Simulation summary

Q: What does revPBE give for bcc Ta?
A: The volume is 19 Å³/atom.
Experiment gives it a volume of 18.01 Å³/atom (diffraction).

Q: What does r²SCAN give for Au2 Hf1 O4 Pb1 (space group P-3m1) (constrained to the Ag2PbHfO4 lattice) (remark: doubtful)?
A: The density of states within about 0.2 eV of the Fermi level is 0.166 states/eV per atom.